Simulation summary

We ran PET-MAD-S 1.6 (machine-learned potential) on zinc cyanamide (ZnCN2) (R-3m) (-2.4% (11-20) biaxial strain, out-of-plane dimension fixed) and found that its strain energy is 13.86 meV per atom and its half-trace of the in-plane stress tensor (compression negative) is -9.374 GPa.

We ran r²SCAN+SOC on hexagonal GeSb4Te7 (P-3m1) (-0.75% uniaxial strain along [11-20]) (remark: doubtful: the gap is so narrow that the bands may be crossed or inverted) and found that its calculated band gap E_g is 0.02 eV. In experiments on GeSb4Te7 (amorphous), the optical gap is 0.5 eV (film, optical transmission).

We ran PET-MAD-S 1.6 (machine-learned potential) on CGe2Si5 (I-42m) and found that its cell volume per atom is 17.6 Å³ per atom.

We ran PET-MAD-S 1.6 (machine-learned potential) on Hf3ZrC4 (P-6m2) and found that its E_f is -0.89 eV atom⁻¹.

We ran DFT-PBEsol on ordered Mg2Ta0.5Nb0.5N3 (Cm) and found that its ε(0) is 10.5.

We ran MS-PBEl on chalcopyrite AGSe and found that its cell volume per atom is 25.3 Å³ per atom. Measurements on it find a volume of 24.42 Å³/atom (diffraction).

When RbSnH (P21/m) is calculated with DFT-PBEsol, the softest optical mode frequency at q = 0 (negative if unstable) is 60.43 cm⁻¹.

We ran PET-OMAD-S (machine-learned potential) on ordered PbS0.25Se0.5Te0.25 (R3m) and found that its cell volume per atom is 28.9 Å³ per atom.

We ran DFT-PBEsol on Zn4NiAu (P4/mmm) and found that its average DOS within approximately ±0.2 eV of the Fermi level is 0.299 states/eV per atom, its stiffness matrix element C11 is 133.2 GPa, its stiffness matrix element C12 is 145.9 GPa, its stiffness matrix element C13 is 118.9 GPa, its stiffness matrix element C33 is 167.9 GPa and its stiffness matrix element C44 is 71.45 GPa.

When ordered K2Si0.5Ge0.5As2 (I222) is calculated with PBEsol+D3(BJ), the cell volume per atom is 27.9 Å³ per atom.

We ran DFT (r2SCAN) on ordered Mg0.5Zn0.5Se0.5Te0.5 (R3m) (-0.8% biaxial strain parallel to (0001)) and found that its strain component in the direction normal to (0001) is 0.539 %.

When AgCuZnSiSe4 (I-4) is calculated with DFT (r2SCAN), the electron effective mass m* is 0.13 mₑ.